Simulation summary

Si2CGe in P3m1 by PBE => a 3.492 Å, c-axis length 11.85 Å, D_calc 3.740 g/cm³, mean nearest-neighbour distance 2.074 Å, closest atom–atom distance 1.907 Å
CdSe, (110) thin film, with a thickness of about 8 Å by PBEsol => a 3.985 Å, b lattice parameter 5.636 Å, mean nearest-neighbour distance 2.650 Å, thickness d from the bottommost to the topmost atom 6.193 Å
AlGaInSb3 in Pmm2, orthorhombic, Te incorporated on the Sb sublattice (site 4 of 6), 1 in every 12 substituted by PBEsol => a 4.460 Å, b lattice parameter 4.472 Å, c-axis length 18.72 Å, mean dopant–neighbour distance over the 4 closest atoms 2.760 Å, relative change in volume per atom 1.155 %
WMoN2 in P3m1 by PBE => a 5.738 Å, c-axis length 5.728 Å
Au3K2 in Immm, orthorhombic by PBEsol => a 4.836 Å, b lattice parameter 5.445 Å, c-axis length 10.03 Å, D_calc 8.411 g/cm³, mean nearest-neighbour distance 2.972 Å, closest atom–atom distance 2.684 Å [expt.: a = 4.875, b = 5.454, c = 10.004 Å (single crystal, 291 K, single-crystal X-ray diffraction, on the paper's own axes)]
AlGa3P3As in R3m, rhombohedral by PBE => a 3.933 Å, c-axis length 38.56 Å
GaInCu2Te4 in I-4, tetragonal, Sn incorporated on the Ga sublattice, 1 in every 4 substituted by r2SCAN => a 6.174 Å, c-axis length 12.35 Å, mean dopant–neighbour distance over the 4 closest atoms 2.917 Å, relative change in volume per atom 2.075 %
Nb2AsP in Pc, monoclinic by r2SCAN => a 4.806 Å, b lattice parameter 4.806 Å, c-axis length 6.274 Å
NiAs in Cm, monoclinic, Zn incorporated on the As sublattice (site 2 of 2), 1 in every 18 substituted by PBEsol => a 6.192 Å, b lattice parameter 10.73 Å, c-axis length 4.980 Å, mean dopant–neighbour distance over the 6 closest atoms 2.539 Å, relative change in volume per atom -0.457 %
MgZn2O3 in P3m1, N substituting for O (site 3 of 6), 5.56% N by PBEsol => a 3.253 Å, c-axis length 15.55 Å, mean dopant–neighbour distance over the 4 closest atoms 1.962 Å, relative change in volume per atom 0.098 %
rock-salt HfN in Fm-3m by LDA => a 4.466 Å [expt.: a = 4.512 Å (cubic, 298 K, X-ray diffraction)]
Pd7Li in Fm-3m, cubic by r2SCAN => a 7.764 Å
Ni2Mo2W in C2/m, monoclinic by PBE => a 8.805 Å, b lattice parameter 2.634 Å, c-axis length 6.682 Å, D_calc 11.74 g/cm³, mean nearest-neighbour distance 2.604 Å, β (conventional cell) 115.8 °
AlGa5As6 in P3m1, trigonal by PBEsol => a 4.026 Å, c-axis length 19.68 Å
ZnMgSe2 in R3m, rhombohedral by PBE => a 4.144 Å, c-axis length 20.36 Å, D_calc 4.074 g/cm³, mean nearest-neighbour distance 2.510 Å, closest atom–atom distance 2.480 Å
BSbO4 in I-4, tetragonal by r2SCAN => a 4.750 Å, c-axis length 6.992 Å, D_calc 4.139 g/cm³, mean nearest-neighbour distance 1.541 Å, closest atom–atom distance 1.472 Å
N-melilite La2Si3N4O3 by PBEsol => a 7.768 Å, c-axis length 5.101 Å [expt.: a = 7.89, c = 5.11 Å]
TiHfSr2O6 in I4/m, tetragonal by PBEsol => a 5.600 Å, c-axis length 8.051 Å, D_calc 6.545 g/cm³, mean nearest-neighbour distance 2.096 Å, closest atom–atom distance 1.958 Å
GaAlAs2 in P4/mmm, tetragonal by PBE => a 3.793 Å, c-axis length 5.334 Å
PbGeSTe in R3m, rhombohedral, As incorporated on the Te sublattice, dopant: As, 14.3% by r2SCAN => a 4.137 Å, c-axis length 22.12 Å, mean dopant–neighbour distance over the 3 closest atoms 2.569 Å, relative change in volume per atom -1.830 %
SbVS4 in P-6m2, hexagonal by PBE+D3(BJ) => a 3.343 Å, c-axis length 11.93 Å
Zn5HgS3Se3 in P3m1, trigonal by PBE => a 4.013 Å, c-axis length 19.75 Å
PdIrGe in P31m, trigonal, Si incorporated on the Ge sublattice (next to 3 Ir and 6 Pd), 1 in every 9 substituted by PBE => a 6.455 Å, c-axis length 3.830 Å, mean dopant–neighbour distance over the 9 closest atoms 2.556 Å, relative change in volume per atom -0.619 %
SrPd2Ge2 in I4/mmm by PBE => a 4.451 Å, c-axis length 10.33 Å [expt.: a = 4.422, c = 10.131 Å (ThCr2Si2 type, polycrystal, powder X-ray diffraction)]
Zn3MgO4 in P3m1, trigonal, Al incorporated on the Zn sublattice (site 3 of 6), dopant: Al, 5.56% by PBE => a 3.292 Å, c-axis length 21.04 Å, mean dopant–neighbour distance over the 4 closest atoms 1.812 Å, relative change in volume per atom -0.032 %
ZnHgMgTe3 in Imm2, orthorhombic, Cl incorporated on the Te sublattice (next to 2 Hg and 2 Zn), dopant: Cl, 16.7% by PBEsol => a 4.377 Å, b lattice parameter 4.458 Å, c-axis length 19.71 Å, mean dopant–neighbour distance over the 4 closest atoms 2.789 Å, relative change in volume per atom 0.522 %
TiMo3N2 in Imm2 by PBE => a 4.245 Å, b lattice parameter 4.263 Å, c-axis length 7.978 Å, D_calc 8.367 g/cm³, mean nearest-neighbour distance 2.089 Å, closest atom–atom distance 2.060 Å
chalcopyrite InCuS2 in I-42d, tetragonal by r2SCAN => a 5.520 Å, c-axis length 11.13 Å, D_calc 4.748 g/cm³, mean nearest-neighbour distance 2.356 Å, closest atom–atom distance 2.311 Å [expt.: a = 5.528, c = 11.08 Å (chalcopyrite, 298 K), density = 4.74 g/cm³ (roquesite, chalcopyrite type, from X-ray cell)]
Pb5S4Te in P-1, triclinic by PBE => a 4.324 Å, b lattice parameter 7.471 Å, c-axis length 9.715 Å, D_calc 7.473 g/cm³, mean nearest-neighbour distance 2.986 Å, average nearest-neighbor distance around Te (CN = 6) 3.210 Å
PbSn2C3 in P3m1, In substituting for Sn (site 2 of 2), 1 in 8 by PBEsol => a 3.604 Å, c-axis length 8.874 Å, mean dopant–neighbour distance over the 4 closest atoms 2.222 Å, relative change in volume per atom 0.285 %
SnGeO4 in Cmmm, orthorhombic, Bi incorporated on the Ge sublattice, 1 in every 4 substituted by PBE => a 6.721 Å, b lattice parameter 6.740 Å, c-axis length 3.159 Å, mean dopant–neighbour distance over the 6 closest atoms 2.190 Å, relative change in volume per atom 6.910 %
Rb2O in R-3m, rhombohedral by PBE => a 4.281 Å, c-axis length 19.59 Å, D_calc 2.995 g/cm³, mean nearest-neighbour distance 2.794 Å, closest atom–atom distance 2.794 Å [expt.: Rb2O (Fm-3m): density = 4 g/cm³]